Computed values

| Crystal | Space group | Case | Functional | Remark | Result | measured |
|---|---|---|---|---|---|---|
| MnFe₂ | P-3m1, No. 164 | (0001)-plane biaxial strain: -1% | MEAM (force field) | - | energy relative to the unstrained cell 2.471 meV/atom; mean in-plane stress, positive in tension -3.364 GPa | - |
| ReMoO₆ | Cmmm, No. 65 | (100)-plane biaxial strain: -1.5% | DFT-PBE | - | lattice constant a 7.431 Å; lattice constant b 12.63 Å; lattice constant c 7.476 Å; density 5.370 g/cm³; mean distance to the nearest neighbour 1.872 Å; shortest distance from Mo to its first shell of neighbours 1.877 Å | - |
| hexagonal Gd2O3 | P-3m1 | - | DFT-PBEsol | - | hole mass (harmonic mean over directions) 1.014 m_e; largest spin moment on one atom 6.778 μB | - |
| MnFeNi₆ | P4/mmm, No. 123 | (110)-plane biaxial strain: +2.4% | DFT-PBEsol | - | strain normal to the (110) plane -1.389 % | - |
| SnSiO4 | Fmmm | - | rigid-ion Morse (force field) | - | volume 23.3 Å³ per atom | - |
| 6H-SiC | P6₃mc, No. 186 | (11-20)-plane biaxial strain: +2.4% | DFT-PBEsol | - | mean in-plane stress, positive in tension 12.32 GPa | - |
| MoTiTe₄ | P4/mmm, No. 123 | (001)-plane biaxial strain: -0.75% | WC | - | net magnetic moment 0.38 μB per atom | - |
| Ta₃NbO₁₀ | Pm, No. 6 | - | HSE06@PBE | - | calculated smallest direct gap 4.551 eV | - |
| B2 CoGa | Pm-3m, No. 221 | ε_[110] = -3.6%, uniaxial | AM05 | - | lowest optical phonon at the zone centre (negative if imaginary) 237.7 cm⁻¹ | - |
| Ga₆TeSe₃S₂ | - | 2D slab | DFT-PBEsol | - | mean in-plane Young's modulus of the sheet 72.00 N/m | - |
| Sb₂OSe₂ | - | 2D slab | DFT-PBEsol | - | work function 4.68 eV | - |
| Y4As2Se3 | P-6m2 | - | PET-MAD-S 1.6+D3(BJ) (machine-learned potential) | - | elastic constant C44 18.94 GPa; Poisson's ratio (Hill average) 0.317; longitudinal speed of sound in a polycrystal 4.481 km/s; transverse speed of sound in a polycrystal 2.319 km/s; elastic Debye temperature 255.8 K | - |
| Si₆GeC₅ | P31m, No. 157 | ε_[11-20] = -3%, uniaxial | DFT (r2SCAN) | - | lattice constant a 5.545 Å; lattice constant c 5.286 Å; density 3.623 g/cm³; mean distance to the nearest neighbour 1.916 Å; shortest distance from Si to its first shell of neighbours 1.855 Å; longest distance from Si to its first shell of neighbours 1.962 Å | - |
| HfO₂ | P3₁21, No. 152 | - | SevenNet-l3i5+D3(BJ) (machine-learned potential) | doubtful | formation energy -3.22 eV per atom | HfO2 (monoclinic, P21/c): formation enthalpy = -1144.7 kJ/mol (298 K) |
| delafossite CuInO₂ | R-3m, No. 166 | (0001)-plane biaxial strain: +0.75% | PET-OMAD-S (machine-learned potential) | without LO-TO splitting | highest zone-center phonon frequency 648 cm⁻¹ | unstrained CuInO2 (3-layer polytype, R-3m): highest zone-centre phonon = 678 cm⁻¹ (powder, Raman) |
| In₄PAs₃ | Cmm2, No. 35 | - | DFT-PBE | - | lattice constant a 8.679 Å; lattice constant b 17.33 Å; lattice constant c 6.126 Å; density 5.154 g/cm³; mean distance to the nearest neighbour 2.631 Å; shortest distance from As to its first shell of neighbours 2.665 Å | - |